First-principles data

hexagonal potassium oxide (K3O) in P63/mcm, #193, spin-orbit: if heavy; r2SCAN; lowest principal value of ρe-ph at 300 K from r2SCAN with any correction for spin-orbit interaction: 20.57 μΩ cm; maximum-to-minimum directional resistivity ratio from r2SCAN with any spin-orbit coupling correction: 2.37; phonon contribution to the resistivity at 77 K from Ziman's formula with the r2SCAN functional and any spin-orbit coupling (SOC) correction: 5.76 μΩ cm; temperature coefficient of the phonon-limited resistivity at 300 K (r2SCAN, with any spin-orbit correction): 0.362 % per K; electron Drude lifetime τD at T = 300 K from r2SCAN, with spin–orbit correction if any: 34.0 fs; r²SCAN intraband plasma frequency with spin-orbit coupling correction, if any: 2.07 eV
orthorhombic SrMg5Pd intermetallic in Cmcm, #63, spin-orbit: if heavy; r2SCAN; lowest principal value of ρe-ph at 300 K from r2SCAN with any correction for spin-orbit interaction: 9.07 μΩ cm; maximum-to-minimum directional resistivity ratio from r2SCAN with any spin-orbit coupling correction: 2.37; phonon contribution to the resistivity at 77 K from Ziman's formula with the r2SCAN functional and any spin-orbit coupling (SOC) correction: 2.17 μΩ cm; temperature coefficient of the phonon-limited resistivity at 300 K (r2SCAN, with any spin-orbit correction): 0.363 % per K; τ_Drude(300 K): 17.6 fs; Drude plasma frequency calculated with r2SCAN: 4.48 eV
tetragonal Na2LiMg2In3 intermetallic in P-4m2, #115, spin-orbit: if heavy; r2SCAN; lowest principal value of ρe-ph at 300 K from r2SCAN with any correction for spin-orbit interaction: 32.21 μΩ cm; maximum-to-minimum directional resistivity ratio from r2SCAN with any spin-orbit coupling correction: 1.52; phonon contribution to the resistivity at 77 K from Ziman's formula with the r2SCAN functional and any spin-orbit coupling (SOC) correction: 7.47 μΩ cm; temperature coefficient of the phonon-limited resistivity at 300 K (r2SCAN, with any spin-orbit correction): 0.347 % per K; τ_Drude(300 K): 15.0 fs; Drude plasma frequency calculated with r2SCAN: 2.99 eV
ScTi4C4O in I4/mmm, spin-orbit: if heavy; r2SCAN; lowest principal value of ρe-ph at 300 K from r2SCAN with any correction for spin-orbit interaction: 10.65 μΩ cm; maximum-to-minimum directional resistivity ratio from r2SCAN with any spin-orbit coupling correction: 8.74; phonon contribution to the resistivity at 77 K from Ziman's formula with the r2SCAN functional and any spin-orbit coupling (SOC) correction: 0.54 μΩ cm; phonon-limited temperature coefficient of resistivity α (300 K): 0.542 % per K; electron Drude lifetime τD at T = 300 K from r2SCAN, with spin–orbit correction if any: 22.9 fs; r²SCAN intraband plasma frequency with spin-orbit coupling correction, if any: 3.76 eV
cubic ScTiRuRh intermetallic in F-43m, #216, spin-orbit: if heavy; r2SCAN; lowest principal value of ρe-ph at 300 K from r2SCAN with any correction for spin-orbit interaction: 19.20 μΩ cm; maximum-to-minimum directional resistivity ratio from r2SCAN with any spin-orbit coupling correction: 1.00; phonon contribution to the resistivity at 77 K from Ziman's formula with the r2SCAN functional and any spin-orbit coupling (SOC) correction: 2.48 μΩ cm; temperature coefficient of the phonon-limited resistivity at 300 K (r2SCAN, with any spin-orbit correction): 0.373 % per K; electron Drude lifetime τD at T = 300 K from r2SCAN, with spin–orbit correction if any: 41.7 fs; r²SCAN intraband plasma frequency with spin-orbit coupling correction, if any: 2.47 eV
tetragonal manganese gallium silicide (MnGaSi) in I4/mmm, #139; r2SCAN; lowest principal value of ρe-ph at 300 K from r2SCAN with any correction for spin-orbit interaction: 27.65 μΩ cm
monoclinic Zr5Al2SiN in Cc, #9; r2SCAN; lowest principal value of ρe-ph at 300 K from r2SCAN with any correction for spin-orbit interaction: 129.67 μΩ cm
cubic MgCu2 intermetallic in Fd-3m, #227, spin-orbit: if heavy; r2SCAN; lowest principal value of ρe-ph at 300 K from r2SCAN with any correction for spin-orbit interaction: 4.67 μΩ cm; maximum-to-minimum directional resistivity ratio from r2SCAN with any spin-orbit coupling correction: 1.00; phonon contribution to the resistivity at 77 K from Ziman's formula with the r2SCAN functional and any spin-orbit coupling (SOC) correction: 0.71 μΩ cm; temperature coefficient of the phonon-limited resistivity at 300 K (r2SCAN, with any spin-orbit correction): 0.365 % per K; electron Drude lifetime τD at T = 300 K from r2SCAN, with spin–orbit correction if any: 17.5 fs; r²SCAN intraband plasma frequency with spin-orbit coupling correction, if any: 7.74 eV
Ti2GaGe3 in C2, spin-orbit: if heavy; r2SCAN; lowest principal value of ρe-ph at 300 K from r2SCAN with any correction for spin-orbit interaction: 17.05 μΩ cm; maximum-to-minimum directional resistivity ratio from r2SCAN with any spin-orbit coupling correction: 1.29; phonon contribution to the resistivity at 77 K from Ziman's formula with the r2SCAN functional and any spin-orbit coupling (SOC) correction: 2.71 μΩ cm; temperature coefficient of the phonon-limited resistivity at 300 K (r2SCAN, with any spin-orbit correction): 0.372 % per K; electron Drude lifetime τD at T = 300 K from r2SCAN, with spin–orbit correction if any: 9.5 fs; r²SCAN intraband plasma frequency with spin-orbit coupling correction, if any: 5.10 eV
trigonal RhCuAl3 intermetallic in P3m1, #156, spin-orbit: if heavy; r2SCAN; lowest principal value of ρe-ph at 300 K from r2SCAN with any correction for spin-orbit interaction: 12.86 μΩ cm; maximum-to-minimum directional resistivity ratio from r2SCAN with any spin-orbit coupling correction: 1.28; phonon contribution to the resistivity at 77 K from Ziman's formula with the r2SCAN functional and any spin-orbit coupling (SOC) correction: 1.57 μΩ cm; temperature coefficient of the phonon-limited resistivity at 300 K (r2SCAN, with any spin-orbit correction): 0.396 % per K; electron Drude lifetime τD at T = 300 K from r2SCAN, with spin–orbit correction if any: 24.8 fs; Drude plasma frequency calculated with r2SCAN: 3.62 eV
orthorhombic zirconium beryllium germanide (Zr3Be2Ge2) in Immm, #71, spin-orbit: if heavy; r2SCAN; lowest principal value of ρe-ph at 300 K from r2SCAN with any correction for spin-orbit interaction: 12.72 μΩ cm; maximum-to-minimum directional resistivity ratio from r2SCAN with any spin-orbit coupling correction: 2.58; phonon contribution to the resistivity at 77 K from Ziman's formula with the r2SCAN functional and any spin-orbit coupling (SOC) correction: 2.20 μΩ cm; temperature coefficient of the phonon-limited resistivity at 300 K (r2SCAN, with any spin-orbit correction): 0.399 % per K; τ_Drude(300 K): 19.0 fs; Drude plasma frequency calculated with r2SCAN: 3.62 eV
cubic iron cobalt aluminum silicide (Fe4Co4Al5Si3) in P-43m, #215, spin-orbit: if heavy; r2SCAN; lowest principal value of ρe-ph at 300 K from r2SCAN with any correction for spin-orbit interaction: 2.58 μΩ cm; maximum-to-minimum directional resistivity ratio from r2SCAN with any spin-orbit coupling correction: 1.00; phonon contribution to the resistivity at 77 K from Ziman's formula with the r2SCAN functional and any spin-orbit coupling (SOC) correction: 0.16 μΩ cm; temperature coefficient of the phonon-limited resistivity at 300 K (r2SCAN, with any spin-orbit correction): 0.457 % per K; electron Drude lifetime τD at T = 300 K from r2SCAN, with spin–orbit correction if any: 135.3 fs; r²SCAN intraband plasma frequency with spin-orbit coupling correction, if any: 3.75 eV
orthorhombic titanium niobium germanide (TiNbGe4) in F222, #22, spin-orbit: if heavy; r2SCAN; lowest principal value of ρe-ph at 300 K from r2SCAN with any correction for spin-orbit interaction: 21.79 μΩ cm; maximum-to-minimum directional resistivity ratio from r2SCAN with any spin-orbit coupling correction: 1.16; phonon contribution to the resistivity at 77 K from Ziman's formula with the r2SCAN functional and any spin-orbit coupling (SOC) correction: 2.94 μΩ cm; temperature coefficient of the phonon-limited resistivity at 300 K (r2SCAN, with any spin-orbit correction): 0.374 % per K; electron Drude lifetime τD at T = 300 K from r2SCAN, with spin–orbit correction if any: 11.0 fs; r²SCAN intraband plasma frequency with spin-orbit coupling correction, if any: 4.41 eV
La3GeSe2 in Immm; r2SCAN; lowest principal value of ρe-ph at 300 K from r2SCAN with any correction for spin-orbit interaction: 24.30 μΩ cm
LiCu2Al in Fm-3m, spin-orbit: if heavy; r2SCAN; lowest principal value of ρe-ph at 300 K from r2SCAN with any correction for spin-orbit interaction: 4.25 μΩ cm; maximum-to-minimum directional resistivity ratio from r2SCAN with any spin-orbit coupling correction: 1.00; phonon contribution to the resistivity at 77 K from Ziman's formula with the r2SCAN functional and any spin-orbit coupling (SOC) correction: 0.64 μΩ cm; temperature coefficient of the phonon-limited resistivity at 300 K (r2SCAN, with any spin-orbit correction): 0.378 % per K; electron Drude lifetime τD at T = 300 K from r2SCAN, with spin–orbit correction if any: 15.1 fs; r²SCAN intraband plasma frequency with spin-orbit coupling correction, if any: 8.74 eV
NaYB8 in Cmmm, spin-orbit: if heavy; r2SCAN; lowest principal value of ρe-ph at 300 K from r2SCAN with any correction for spin-orbit interaction: 18.97 μΩ cm; maximum-to-minimum directional resistivity ratio from r2SCAN with any spin-orbit coupling correction: 2.10; phonon contribution to the resistivity at 77 K from Ziman's formula with the r2SCAN functional and any spin-orbit coupling (SOC) correction: 2.63 μΩ cm; phonon-limited temperature coefficient of resistivity α (300 K): 0.490 % per K; electron Drude lifetime τD at T = 300 K from r2SCAN, with spin–orbit correction if any: 20.7 fs; r²SCAN intraband plasma frequency with spin-orbit coupling correction, if any: 2.87 eV
orthorhombic nickel germanide (Ni3Ge) in Pmmn, #59, spin-orbit: if heavy; r2SCAN; lowest principal value of ρe-ph at 300 K from r2SCAN with any correction for spin-orbit interaction: 7.93 μΩ cm; maximum-to-minimum directional resistivity ratio from r2SCAN with any spin-orbit coupling correction: 1.42; phonon contribution to the resistivity at 77 K from Ziman's formula with the r2SCAN functional and any spin-orbit coupling (SOC) correction: 1.29 μΩ cm; temperature coefficient of the phonon-limited resistivity at 300 K (r2SCAN, with any spin-orbit correction): 0.369 % per K; τ_Drude(300 K): 24.6 fs; Drude plasma frequency calculated with r2SCAN: 4.64 eV
trigonal Zr2CCl2 in P-3m1, #164, spin-orbit: if heavy; r2SCAN; lowest principal value of ρe-ph at 300 K from r2SCAN with any correction for spin-orbit interaction: 41.82 μΩ cm; maximum-to-minimum directional resistivity ratio from r2SCAN with any spin-orbit coupling correction: 323.80; phonon contribution to the resistivity at 77 K from Ziman's formula with the r2SCAN functional and any spin-orbit coupling (SOC) correction: 6.45 μΩ cm; temperature coefficient of the phonon-limited resistivity at 300 K (r2SCAN, with any spin-orbit correction): 0.410 % per K; electron Drude lifetime τD at T = 300 K from r2SCAN, with spin–orbit correction if any: 10.9 fs; Drude plasma frequency calculated with r2SCAN: 2.67 eV
CaF2-type NiSi2, spin-orbit: if heavy; r2SCAN; lowest principal value of ρe-ph at 300 K from r2SCAN with any correction for spin-orbit interaction: 11.69 μΩ cm; maximum-to-minimum directional resistivity ratio from r2SCAN with any spin-orbit coupling correction: 1.00; phonon contribution to the resistivity at 77 K from Ziman's formula with the r2SCAN functional and any spin-orbit coupling (SOC) correction: 1.43 μΩ cm; temperature coefficient of the phonon-limited resistivity at 300 K (r2SCAN, with any spin-orbit correction): 0.391 % per K; τ_Drude(300 K): 14.6 fs; Drude plasma frequency calculated with r2SCAN: 5.36 eV; vs experiment: plasma energy 4.6 eV
orthorhombic ScCoAl2 intermetallic in Cmcm, #63, spin-orbit: if heavy; r2SCAN; lowest principal value of ρe-ph at 300 K from r2SCAN with any correction for spin-orbit interaction: 22.31 μΩ cm; maximum-to-minimum directional resistivity ratio from r2SCAN with any spin-orbit coupling correction: 1.70; phonon contribution to the resistivity at 77 K from Ziman's formula with the r2SCAN functional and any spin-orbit coupling (SOC) correction: 3.13 μΩ cm; temperature coefficient of the phonon-limited resistivity at 300 K (r2SCAN, with any spin-orbit correction): 0.384 % per K; τ_Drude(300 K): 11.1 fs; Drude plasma frequency calculated with r2SCAN: 4.06 eV
CuAl2 in Cmce; r2SCAN; lowest principal value of ρe-ph at 300 K from r2SCAN with any correction for spin-orbit interaction: 8.77 μΩ cm
hexagonal nickel germanide (Ni2Ge) in P-62m, #189, spin-orbit: if heavy; r2SCAN; lowest principal value of ρe-ph at 300 K from r2SCAN with any correction for spin-orbit interaction: 11.92 μΩ cm; maximum-to-minimum directional resistivity ratio from r2SCAN with any spin-orbit coupling correction: 1.50; phonon contribution to the resistivity at 77 K from Ziman's formula with the r2SCAN functional and any spin-orbit coupling (SOC) correction: 2.53 μΩ cm; temperature coefficient of the phonon-limited resistivity at 300 K (r2SCAN, with any spin-orbit correction): 0.359 % per K; τ_Drude(300 K): 19.5 fs; Drude plasma frequency calculated with r2SCAN: 4.05 eV
Nb2Zn3Al3 in Pmmm, spin-orbit: if heavy; r2SCAN; lowest principal value of ρe-ph at 300 K from r2SCAN with any correction for spin-orbit interaction: 10.93 μΩ cm; maximum-to-minimum directional resistivity ratio from r2SCAN with any spin-orbit coupling correction: 1.12; phonon contribution to the resistivity at 77 K from Ziman's formula with the r2SCAN functional and any spin-orbit coupling (SOC) correction: 1.25 μΩ cm; temperature coefficient of the phonon-limited resistivity at 300 K (r2SCAN, with any spin-orbit correction): 0.387 % per K; electron Drude lifetime τD at T = 300 K from r2SCAN, with spin–orbit correction if any: 16.8 fs; r²SCAN intraband plasma frequency with spin-orbit coupling correction, if any: 5.00 eV
rhombohedral Sc5C2S3 in R-3m, #166, spin-orbit: if heavy; r2SCAN; lowest principal value of ρe-ph at 300 K from r2SCAN with any correction for spin-orbit interaction: 23.96 μΩ cm; maximum-to-minimum directional resistivity ratio from r2SCAN with any spin-orbit coupling correction: 1.38; phonon contribution to the resistivity at 77 K from Ziman's formula with the r2SCAN functional and any spin-orbit coupling (SOC) correction: 2.24 μΩ cm; phonon-limited temperature coefficient of resistivity α (300 K): 0.420 % per K; electron Drude lifetime τD at T = 300 K from r2SCAN, with spin–orbit correction if any: 17.2 fs; r²SCAN intraband plasma frequency with spin-orbit coupling correction, if any: 3.28 eV
Ti3Mo4C7 in R3m; r2SCAN; lowest principal value of ρe-ph at 300 K from r2SCAN with any correction for spin-orbit interaction: 22.04 μΩ cm
tetragonal NiCuAl4 intermetallic in P4/mmm, #123, spin-orbit: if heavy; r2SCAN; lowest principal value of ρe-ph at 300 K from r2SCAN with any correction for spin-orbit interaction: 4.85 μΩ cm; maximum-to-minimum directional resistivity ratio from r2SCAN with any spin-orbit coupling correction: 1.13; phonon contribution to the resistivity at 77 K from Ziman's formula with the r2SCAN functional and any spin-orbit coupling (SOC) correction: 0.49 μΩ cm; temperature coefficient of the phonon-limited resistivity at 300 K (r2SCAN, with any spin-orbit correction): 0.399 % per K; electron Drude lifetime τD at T = 300 K from r2SCAN, with spin–orbit correction if any: 15.5 fs; r²SCAN intraband plasma frequency with spin-orbit coupling correction, if any: 7.92 eV
orthorhombic yttrium indium oxide (Y5In2O2) in Imma, #74; r2SCAN; lowest principal value of ρe-ph at 300 K from r2SCAN with any correction for spin-orbit interaction: 71.19 μΩ cm
orthorhombic Sc2TcCu intermetallic in Pmma, #51; r2SCAN; lowest principal value of ρe-ph at 300 K from r2SCAN with any correction for spin-orbit interaction: 26.55 μΩ cm
cubic scandium zirconium nitride (ScZr3N4) in Pm-3m, #221; r2SCAN; lowest principal value of ρe-ph at 300 K from r2SCAN with any correction for spin-orbit interaction: 12.72 μΩ cm
rhombohedral Ti2AlB2N2 in R-3m, #166, spin-orbit: if heavy; r2SCAN; lowest principal value of ρe-ph at 300 K from r2SCAN with any correction for spin-orbit interaction: 9.67 μΩ cm; maximum-to-minimum directional resistivity ratio from r2SCAN with any spin-orbit coupling correction: 4.08; phonon contribution to the electrical resistivity at 77 K (Ziman formula): 0.42 μΩ cm; temperature coefficient of the phonon-limited resistivity at 300 K (r2SCAN, with any spin-orbit correction): 0.501 % per K; electron Drude lifetime τD at T = 300 K from r2SCAN, with spin–orbit correction if any: 19.9 fs; r²SCAN intraband plasma frequency with spin-orbit coupling correction, if any: 4.36 eV
rhombohedral Zr6Al3BC7 in R3m, #160, spin-orbit: if heavy; r2SCAN; lowest principal value of ρe-ph at 300 K from r2SCAN with any correction for spin-orbit interaction: 23.85 μΩ cm; maximum-to-minimum directional resistivity ratio from r2SCAN with any spin-orbit coupling correction: 6.96; phonon contribution to the resistivity at 77 K from Ziman's formula with the r2SCAN functional and any spin-orbit coupling (SOC) correction: 2.09 μΩ cm; phonon-limited temperature coefficient of resistivity α (300 K): 0.486 % per K; electron Drude lifetime τD at T = 300 K from r2SCAN, with spin–orbit correction if any: 21.1 fs; r²SCAN intraband plasma frequency with spin-orbit coupling correction, if any: 2.64 eV
orthorhombic YMg5Rh intermetallic in Cmcm, #63, spin-orbit: if heavy; r2SCAN; lowest principal value of ρe-ph at 300 K from r2SCAN with any correction for spin-orbit interaction: 10.56 μΩ cm; maximum-to-minimum directional resistivity ratio from r2SCAN with any spin-orbit coupling correction: 2.77; phonon contribution to the resistivity at 77 K from Ziman's formula with the r2SCAN functional and any spin-orbit coupling (SOC) correction: 2.96 μΩ cm; temperature coefficient of the phonon-limited resistivity at 300 K (r2SCAN, with any spin-orbit correction): 0.361 % per K; electron Drude lifetime τD at T = 300 K from r2SCAN, with spin–orbit correction if any: 16.7 fs; r²SCAN intraband plasma frequency with spin-orbit coupling correction, if any: 4.05 eV